Q: What does r2SCAN+U give for Li$_{2}$MoOF$_{5}$ in Cm?
A: The volume is 10.6 Å³/atom.

Task: estimate the r2SCAN+U result for Na3Ce3CrO8 in R-3m.
Answer: volume 14.9 Å³/atom

Q: What does r2SCAN+U give for Cs$_{2}$NaUOF$_{5}$ in I4mm?
A: The volume is 19.3 Å³/atom.

Q: What does r2SCAN+U give for Ac$_{2}$Pu$_{2}$O$_{7}$ (actinium plutonium oxide) in Fd$\bar{3}$m?
A: The volume is 16.7 Å³/atom.

Q: What does DFT-r2SCAN give for CaRh6P4 in P-6m2?
A: The volume is 14.1 Å³/atom.

Q: What does DFT-r2SCAN give for Y$_{3}$As$_{2}$P in Fddd?
A: The volume is 24.1 Å³/atom.

Q: What does DFT-r2SCAN give for RhPd$_{3}$B$_{2}$ (rhodium palladium boride) in Pm?
A: The volume is 12.5 Å³/atom.

Q: What does r2SCAN+rVV10 give for Na4UZr3Te8 in R-3m?
A: The volume is 28.7 Å³/atom.

Task: estimate the DFT-r2SCAN result for AuNTi2Zr in No. 123.
Answer: volume 15.2 Å³/atom

Q: What does r2SCAN+U give for NaW7O17(PO4)2 in P1?
A: The volume is 13.5 Å³/atom.

Q: What does r2SCAN+rVV10 give for RbAc$_{2}$CuS$_{4}$ (rubidium actinium copper sulfide) in Cmcm?
A: The volume is 28.2 Å³/atom.

Q: What does DFT-r2SCAN give for Pd$_{9}$Ga$_{2}$Sb (palladium gallium antimonide) in P4/mmm?
A: The volume is 15.2 Å³/atom.

Q: What does r2SCAN+rVV10 give for Na$_{2}$Pb$_{3}$PuSe$_{6}$ (sodium lead plutonium selenide) in C2/m?
A: The volume is 27.2 Å³/atom.

In experiments on V5Ge3 (P63/mcm), the volume is 14.23 Å³/atom (diffraction).
Task: estimate the DFT-r2SCAN result for V$_{5}$Ge$_{3}$ (vanadium germanide) in I4/mcm.
Answer: volume 13.8 Å³/atom

Task: estimate the r2SCAN+rVV10 result for C$_{17}$H$_{14}$Cl$_{2}$O$_{4}$ in P$\bar{1}$.
Answer: volume 10.3 Å³/atom

Q: What does r2SCAN+rVV10 give for CdSnCl4 in P2/m?
A: The volume is 27.1 Å³/atom.